Simulation summary

formula  space group  system  functional  remark  result  observed
CaB2ZrS3O3  P1, No. 1  -  r2SCAN  -  ε(0) 11.3  -
Mg6CdO7 (magnesium cadmium oxide)  R-3m, No. 166  -  PBEsol  without LO-TO splitting  highest-frequency Γ mode without LO–TO splitting 664 cm-1  -
TlHfS2Cl  P21/m  -  LDA  -  ΔHf -1.44 eV atom⁻¹  -
CsNaSe  P4/nmm  -  GAM  -  mean atomic volume 36.4 Å3/atom  volume = 33.56 Å³/atom (diffraction)
Cd2ZnSeSTe  C2  -  Stillinger-Weber (force field)  -  S-wave velocity of the polycrystalline material 2.341 km s⁻¹; θD from elastic constants 259.4 K  -
Ga5P4Sb  Imm2, No. 44  -0.5% (100) biaxial strain  r2SCAN  -  mean atomic volume 21.6 Å3/atom  -
MgCdZnTe3 (magnesium cadmium zinc telluride)  Cm, No. 8  -  HSEsol  -  calculated Eg^dir 2.105 eV  -
MgZn3S2Se2  R3m, No. 160  +0.5% [0001] uniaxial strain  BEEF-vdW  -  mean atomic volume 23.0 Å3/atom  -
intermetallic CaGa3Al  I4mm, No. 107  pressurized to 4 GPa  PBEsol  -  mean density of states in a window of roughly ±0.2 eV centred on EF 0.181 states/eV per atom  -
intermetallic MgSc2In  Pmmm, No. 47  -  WC  doubtful  mean Fermi velocity ⟨vF⟩ 2.332 10⁵ m/s  -
Y2LuAlO6  R-3  +2% biaxial strain in the (10-10) plane, other dimensions held  SevenNet-l3i5+D3(BJ) (machine-learned potential)  -  energy difference ΔE with respect to the unstrained lattice 9.279 meV per atom; average in-plane stress (tensile positive) 5.908 GPa  -
Zr2CuGe (zirconium copper germanide)  P4/mmm, No. 123  -  LDA  -  ΔHf -0.45 eV atom⁻¹  -
MgCuAl  I4mm  -  r2SCAN  -  mean density of states in a window of roughly ±0.2 eV centred on EF 0.296 states/eV per atom; mean Fermi velocity ⟨vF⟩ 10.09 10⁵ m/s; Drude ħω_p (rms average over x, y and z) 7.649 eV; unscreened plasma energy in the basal plane 7.412 eV; unscreened plasma frequency along c 8.102 eV; directionally averaged resistivity–mean free path product 9.597 10⁻¹⁶ Ω m²  -
SrAgGaGe2 (strontium silver gallium germanide)  I-4m2, No. 119  -  PBEsol  -  product of resistivity and electron mean free path along the c direction 29.15 10⁻¹⁶ Ω m²  -
HfRuAl2  F-43m  on the lattice of TiRuAl2  MN12-SX  -  calculated band-gap energy 0.72 eV  -
intermetallic ZrRuAl2  F-43m, No. 216  -  vdW-DF-cx  -  mean atomic volume 15.9 Å3/atom  -